Simulation summary

HSE predicts that As2S2Te [R3m] (on the lattice of Sb2S2Te) has a calculated band gap of 0.79 eV.
r²SCAN predicts that InVO₂ [R-3m, no. 166] has a calculated band gap of 0.00 eV.
AM05 gives ScPd₂Zn₃ [P4mm, no. 99] a calculated band gap of 0.00 eV.
TASK predicts that AtBr₃ [Cmc2₁, no. 36] (fixed AtCl₃ cell) has a calculated band gap of 1.15 eV.
DD-PBE0 gives Ga₄SiGeS₂ [I-4, no. 82] a calculated band gap of 1.50 eV.
HSE gives Tl₂Te [P-3m1, no. 164] a calculated band gap of 0.38 eV.
vdW-DF-cx gives LaLu₃O₆ [Pmn2₁, no. 31] a calculated band gap of 2.42 eV.
BEEF-vdW gives CuZnAl₄ [I4₁/amd, no. 141] a calculated band gap of 0.00 eV.
N12-SX gives wurtzite InSb [P6₃mc, no. 186] a calculated band gap of 0.30 eV. Experimentally, InSb (sphalerite, F-43m) has a band gap of 0.18 eV (at Γ).
HSE predicts that Mg₄HgZnTe₆ [P3m1, no. 156] has a calculated band gap of 1.51 eV.
HSE06+D3(BJ) predicts that TiAs₂O₆Br₂ [P-3, no. 147] (remark: doubtful: the cells may differ in a second way, such as a distortion that only some of them made, so their differences needn't come from the stated change) has a calculated band gap of 3.28 eV.
HSE gives TlIn4Cl2Br3 [C2/m] a calculated band gap of 1.98 eV.
HSE predicts that γ-MoC [P-6m2] (+3% biaxial strain in the (10-10) plane) has a calculated band gap of 0.00 eV. When unstrained MoC (NaCl type, Fm-3m) is measured, the band gap is 0 eV (a metal, no gap).
HISS gives Pd₉Al₂Sn [P-3m1, no. 164] a calculated band gap of 0.00 eV.
DD-r2SCANH predicts that PbZrO₃ [Ima2, no. 46] has a calculated band gap of 3.77 eV.
CAM-B3LYP predicts that RbNa₂Bi [Fm-3m, no. 225] has a calculated band gap of 2.51 eV.
GGA-PBEsol gives In₅P₄Sb [Cm, no. 8] (+3% strain along the [100] axis, no transverse cell relaxation) a calculated band gap of 0.00 eV.
r2SCAN+SOC gives Mn₂AsPSe₈ [P-1, no. 2] a calculated band gap of 0.00 eV.
evGW@r2SCAN gives InGa₂Al₂N₅ [Cm, no. 8] a calculated band gap of 3.14 eV.
PBEsol+D3(BJ) predicts that CdI2-type SiS2 [P-3m1] (-0.5% uniaxial strain along [11-20]) has a calculated band gap of 1.14 eV.
HSE predicts that Sn5GeSi3C [Cm] (-4.5% biaxial strain in the (001) plane, other dimensions held) has a calculated band gap of 0.00 eV.
HSE gives MgIn2SeS3 [P1] (+2.4% uniaxial strain along [100]) a calculated band gap of 2.74 eV.
HSEsol gives TiWS2Te2 [P-6m2] (+1% uniaxial strain along [11-20]) a calculated band gap of 0.00 eV.
HSEsol+SOC gives V₂W₃C₅ [Amm2, no. 38] a calculated band gap of 0.00 eV.
optB86b-vdW predicts that Sn₂SSeTe₂ [P3m1, no. 156] has a calculated band gap of 0.00 eV.
optPBE-vdW gives Ga₂Al₃Sb₅ [Cm, no. 8] a calculated band gap of 0.49 eV.
HSE gives fluorite-type SrCl₂ [Fm-3m, no. 225] a calculated band gap of 6.58 eV. Experimentally, it has a band gap of 7.5 eV (Cl K and L2).
HSE gives SrCaMgP₂ [Cmc2₁, no. 36] a calculated band gap of 1.83 eV.
OFR2 predicts that Y₂TeSe [P4mm, no. 99] (fixed In₂TeSe cell) has a calculated band gap of 0.00 eV.
evGW0@r2SCAN gives CsPbBr3 [R-3c] (+3% biaxial strain in the (0001) plane, other dimensions held) a calculated band gap of 3.46 eV.
PBE0-1/3+SOC predicts that Pt₂Ge₂TeS [P2₁, no. 4] has a calculated band gap of 1.67 eV.
HSE gives TaNiAl [Imma] a calculated band gap of 0.00 eV.